First-principles data

## cubic ZrN
PET-MAD-S 1.6 (machine-learned potential) results
longitudinal speed of sound in a polycrystal: 7.327 km/s
transverse speed of sound in a polycrystal: 4.289 km/s
elastic Debye temperature: 615.7 K
expt.: Debye temperature 515 K (B1, calorimetric, computed per mole of metal atoms, not per mole of all atoms, low-temperature specific heat)

## SrCaTiSnO6 (Pmmm)
MACE-MPA-0 (machine-learned potential) results
volume: 12.8 Å³/atom

## RhCo (R-3m), neutral Co-on-Rh antisite, 32-atom cell
PBE results
density of states within about 0.4 eV of the Fermi level: 1.408 states/eV per atom
spin polarisation near the Fermi level: -33.44 %
net spin moment of the cell: 38.8 μB
largest spin moment on one atom: 1.901 μB

## rock-salt YP (Fm-3m)
r²SCAN+SOC results
remark: doubtful: the k-mesh, or the interpolation on it, may be too coarse
density of states within about 0.4 eV of the Fermi level: 0.073 states/eV per atom

## (10-10) hcp Zn surface, film thickness 6.8 Å
MACE-MPA-0 (machine-learned potential) results
surface energy: 0.56 J/m2
expt.: Zn (hcp, P63/mmc): mean surface energy 0.8 J/m²

## Sn2SSe3 (Pc), freestanding sheet, 2-layer slab
r2SCAN results
computed smallest direct gap: 1.224 eV

## GaAlO3 (R32), neutral vacancy on the O sublattice (site 2 of 2), calculated in a cell of 40 atoms
HSE06@PBE results
computed widest gap near the Fermi level: 4.174 eV
computed gap between filled and empty levels: 4.174 eV
expt.: GaAlO3 (alloy, R-3c): band gap 6.45 eV (film, XPS energy-loss onset)

## InGaAl2O6 (Cm), neutral Al vacancy (6-fold site), 30-atom cell, from the pure elements
SevenNet-l3i5 (machine-learned potential) results
formation energy: 11.70 eV

## CdSnPAs (R3m)
PBEsol results
formation energy: 0.02 eV/atom

## Ga6Te3Se2S, freestanding sheet
HSE06 results
remark: doubtful
ionization potential: 5.49 eV

## (110) ZrPtGe surface (F-43m), film thickness 4.3 Å
SevenNet-0 (machine-learned potential) results
surface energy: 1.38 J/m2

## ZrSnS4 (Imma), Se incorporated on the S sublattice (next to 1 Sn and 2 Zr), 1 out of 16
PET-OMat-S (machine-learned potential) results
substitution energy: 0.23 eV

## alpha-Ga
PET-MAD-S 1.6 (machine-learned potential) results
volume: 19.2 Å³/atom
expt.: volume 19.59 Å³/atom (diffraction)

## (010) CdZnTe2 surface (Cm), film thickness 11.1 Å
r2SCAN results
electron affinity: 3.55 eV

## Pt2Si (P-62m)
r²SCAN+rVV10 results
density of states within about 0.2 eV of the Fermi level: 0.190 states/eV per atom

## ZnSiO3 (R32), Cd substituting for Zn, 1 in 8
LDA results
computed widest gap near the Fermi level: 2.930 eV
computed gap between filled and empty levels: 2.930 eV

## BeCd4Zn3Te8 (Pm), Cu incorporated on the Zn sublattice (site 1 of 3), 1 out of 6
r²SCAN+rVV10 results
computed widest gap near the Fermi level: 1.591 eV
computed gap between filled and empty levels: 0.000 eV

## (110) anatase-type ZrO2 surface, film thickness 5.7 Å
PBE results
mean distance to the nearest neighbour: 1.973 Å
distance between the film's outermost nuclei: 4.631 Å
shortest distance between two atoms: 1.950 Å

## ReSTe (R3m), freestanding sheet, 4-layer slab
PBE+D3(BJ) results
density of states within about 0.2 eV of the Fermi level: 0.780 states/eV per atom

## Ba3Mn2O8 (R-3m)
PBEsol results
largest spin moment on one atom: 1.573 μB

## Pd2IrNiSi8 (P2/m)
PBEsol results
density of states within about 0.4 eV of the Fermi level: 0.247 states/eV per atom

## Fe2Ni3, (100) thin film, ~7 Å thick ({211} of the parent cubic lattice), outermost Fe replaced by Mn
PBE results
work function: 4.23 eV

## GeSi2N4 (P21/m), (010) surface, 6.0 Å film
PBE results
ionization potential: 6.15 eV

## GeSb2SeTe3, sheet
PBEsol results
remark: doubtful
electron affinity: 4.15 eV